Q: What does r2SCAN+U fit to orders give for MnPtO4 in I41md (transition: Néel)?
A: The Curie-Weiss temperature by the fit to orders is -116 K.

Task: estimate the r2SCAN result for ScRu2Si in Fm-3m.
Answer: net moment 0.00 μB/atom

Q: What does r2SCAN+U give for PbFe2Si2O8 in P-3?
A: The largest atomic moment is 3.77 μB, the magnetisation is 0.00 T and the lead of parallel spins over the best other order is -5 meV per magnetic atom.

Q: What does HSE06 give for ScSeBr in R3m?
A: The calculated least direct gap is 3.65 eV.

Q: What does r2SCAN give for LiYSn in Pnma?
A: The shear modulus is 45 GPa and the Young's modulus is 107 GPa.

Q: What does PBE give for BeB5P3 in P-43m?
A: The shear modulus is 167 GPa and the Young's modulus is 376 GPa.

Task: estimate the PBE result for NdMn2Si2 in I4/mmm.
Answer: volume 16.5 Å³/atom
When it is measured, the volume is 17.17 Å³/atom (diffraction).

Task: estimate the r2SCAN result for Hf4Sb2H in I4mm.
Answer: shear modulus 27 GPa and Young's modulus 76 GPa

Task: estimate the r2SCAN+rVV10 result for Rb2MgSiS4 in F222.
Answer: energy of formation -1.38 eV/atom

Task: estimate the r2SCAN result for CaFeAs2 in P4/nmm.
Answer: density 5.11 g/cm³ and cohesive energy 3.84 eV/atom

Task: estimate the PBEsol+DMFT at 600 K with a fixed double counting, paramagnetic result for TiMnCuBe3 in R3m (double counting: fixed, kelvin: 600).
Answer: paramagnet's gap by DMFT 0.0 eV, mass enhancement by DMFT 2.3, electronic heat capacity coefficient γ by DMFT, per formula unit 20.9 mJ/(mol K²), paramagnet's largest lasting local moment along one axis by DMFT 1.6 μB and largest instantaneous local moment along one axis by DMFT 2.49 μB

Q: What does r2SCAN give for KTaSe3 in R3m?
A: The density is 5.57 g/cm³, the energy above competing phases is 159 meV/atom and the cohesive energy is 4.23 eV/atom.